Computed values

GAM run on L12 TiNi3 finished: atomic volume = 12 Å3/atom [measured: TiNi3 (P63/mmc): volume 11.67 Å³/atom (diffraction)]
PBEsol run on B4NPAs2 (space group #6) finished: atomic volume = 11 Å3/atom
MACE-MPA-0 (machine-learned potential) run on SrBi2O6 (strontium bismuth oxide) (space group #162) finished: atomic volume = 17 Å3/atom [measured: volume 15.77 Å³/atom (diffraction)]
PBEsol run on CdMg2O3 (cadmium magnesium oxide) (space group #164) finished: atomic volume = 11 Å3/atom
PBEsol run on Ca2MgNP (space group #123) finished: atomic volume = 18 Å3/atom
PET-MAD-S 1.6 (machine-learned potential) run on LiCaBN2 (space group #119) finished: atomic volume = 16 Å3/atom
PBEsol run on Nb3WO8 (niobium tungsten oxide) (space group #221), uniaxially strained by +2.4% along [111] finished: atomic volume = 10 Å3/atom
HISS run on epsilon-Ti2N (space group P42/mnm) finished: atomic volume = 12 Å3/atom [measured: volume 12.37 Å³/atom (diffraction)]